Simulation summary

BiBrO2Pb (space group Cmcm, #63) / r2SCAN / electric field gradient Vzz at O -3.26 ×10²¹ V/m² / O-site field-gradient asymmetry parameter 0.93 / O quadrupolar coupling magnitude 2.02 MHz / O NQR frequency ν_NQR (highest line) 0.540 MHz / electric field gradient Vzz at Br 2.73 ×10²¹ V/m² / Br-site field-gradient asymmetry parameter 0.01
In2TiZr (space group P4/mmm, #123) / r2SCAN / interband ε2 at 3 eV 15 / interband ε2 at 5 eV 12
HfCo2RuB (space group P4/mmm) / r2SCAN / largest local spin moment inside an integration sphere 0.92 μ_B
La8Ag2C (space group C2/m) / r2SCAN / E_form -0.12 eV atom⁻¹
SnV2 (space group I4/mmm, #139) / r2SCAN / compression modulus 115 GPa
Fe2Sb3 (space group R-3c, #167) / r2SCAN / volume per atom 20.9 Å³ per atom
Co2FeO6Sn (space group R3, #146) / r²SCAN+U / magnetic moment 0.20 μ_B/atom
GaPt5Sc6 (space group P2/m, #10) / r2SCAN / first-neighbor distance r(Sc–Pt) 2.70 Å / first-neighbor distance r(Sc–Ga) 2.88 Å
GaNiS2 (space group I2_12_12_1, #24) / r2SCAN / local magnetic moment on Ni 0.88 μ_B
InMgY3 (space group Cmcm, #63) / r2SCAN / In quadrupolar coupling magnitude 3.42 MHz / In NQR frequency ν_NQR (highest line) 0.540 MHz
Al3AuTi2 (space group R-3m, #166) / r2SCAN / C_abs/V of a small sphere in water (400–700 nm) 17 μm²/μm³ / C_abs/V of a small sphere in water (700–1350 nm) 5.7 μm²/μm³
O2V (space group P-1, #2) / r²SCAN+U / pressure derivative of the band gap 1.8 meV/GPa / calculated ∂Eg/∂(ln V) -0.16 eV / calculated aV (lowest direct gap) 0.48 eV / logarithmic volume derivative of the magnetic moment 0.16 / bulk modulus B 88.0 GPa [experimental value: O2V (monoclinic M1, P21/c): bulk modulus 194 GPa (single crystal, 300 K, single-crystal XRD equation of state)]
N2NpU (space group R-3m, #166) / HSE06 / calculated Eg 0.00 eV
Ge2TeZr5 (space group I4/mcm, #140) / r2SCAN / density of states at the Fermi level with spin-orbit coupling 0.57 per eV per atom
Cl4Cs3F3Pb2 (space group Imm2, #44) / r²SCAN + SOC / spin splitting of the valence band 15 meV / spin-splitting parameter α of the valence band 0.27 eV Å / conduction band spin-splitting energy 220 meV / SOC-induced spin-splitting parameter α (conduction band) 1.2 eV Å
Ni2YZn (space group P6_3/mmc, #194) / r2SCAN / electric field gradient Vzz at Y -6.56 ×10²¹ V/m² / Y-site field-gradient asymmetry parameter 0.00 / electric field gradient Vzz at Ni 1.63 ×10²¹ V/m² / Ni-site field-gradient asymmetry parameter 0.00 / Ni quadrupolar coupling magnitude 6.39 MHz / Ni NQR frequency ν_NQR (highest line) 3.19 MHz
Rb4Zr6BCl18 (space group C2/m) / r²SCAN+rVV10 / number of electrons in occupied 4p states per Rb atom 6.0 / mean energy of the filled rubidium 4p states measured from the valence band edge -10.87 eV / number of electrons in occupied 4d states per Zr atom 2.7 / number of electrons in occupied 2p states per B atom 2.6 / mean energy of the filled boron 2p states measured from the valence band edge -2.08 eV / number of electrons in occupied 3p states per Cl atom 5.5
C20H28Cd3N2O20 (space group P-1, #2) / r²SCAN+rVV10 / E_form -0.74 eV atom⁻¹
F2KNbO2 (space group P2_1/m, #11) / HSE06 / calculated Eg 4.28 eV
CrO4RbSn (space group Pm, #6) / r²SCAN+U / energy above the convex hull 4 meV/atom / density 4.86 g/cc / E_form (SOC) -2.068 eV atom⁻¹
Na2CrF5 (space group C2/c) / r²SCAN+U / Js 0.34 T
Rh3Te2 (space group Cmcm, #63) / r2SCAN / C_abs/V of a small sphere in water (400–700 nm) 15 μm²/μm³ / C_abs/V of a small sphere in water (700–1350 nm) 5.1 μm²/μm³
Nb2Mo3 (space group I4/mmm) / r2SCAN / average Bader volume per Nb atom 15.0 Å3 / average Bader volume per Mo atom 17.5 Å3
MoSnV4 (space group Cmmm, #65) / r2SCAN / E_form -0.05 eV atom⁻¹
VMnRuAl (space group F-43m) / r2SCAN / average Bader volume per V atom 9.7 Å3 / average Bader volume per Mn atom 13.8 Å3 / average Bader volume per Ru atom 22.0 Å3 / average Bader volume per Al atom 6.2 Å3
Sc4AuC2As (space group P-6m2) / r2SCAN / magnetic moment 0.04 μ_B/atom
Cr3Mn3O8 (space group C2/m, #12) / r²SCAN+U shifted to the HSE06 gap / real part of the refractive index at 589 nm with the electric field 22° off the a axis 2.13 / refractive index nb at 589 nm 2.18 / index of refraction at 589 nm for light polarized 12° from the c-axis 2.21
C8H8N2Na2O14U (space group P-1, #2) / r²SCAN + SOC / spin splitting of the valence band 0.00 meV / spin-splitting parameter α of the valence band 0.00 eV Å / conduction band spin-splitting energy 0.00 meV / SOC-induced spin-splitting parameter α (conduction band) 0.00 eV Å
SiTi2Zn5 (space group Pbam, #55) / r2SCAN / 3d-projected local density of states at the Fermi level per eV per titanium atom 1.08 / 3d-projected local density of states at the Fermi level per eV per zinc atom 0.010 / 3p-projected local density of states at the Fermi level per eV per silicon atom 0.071
K3O6RhSc2 (space group C2/m, #12) / r2SCAN / m*h,b 5.1 m_0 / m* of holes at 7° from the a-axis 5.1 m_0 / effective mass of holes at 7° to the ab-plane normal 12 m_0
Rh3Ga2Al (space group P4/mmm) / r2SCAN / 4d-projected local density of states at the Fermi level per eV per rhodium atom 0.36 / 4s-projected local density of states at the Fermi level per eV per gallium atom 0.041 / 4p-projected local density of states at the Fermi level per eV per gallium atom 0.15 / 3p-projected local density of states at the Fermi level per eV per aluminum atom 0.13
AcBeCeN3 (space group P2_1/m, #11) / r2SCAN / m* of holes at 3° from the a-axis 0.74 m_0 / mh* perpendicular to that direction 1.7 m_0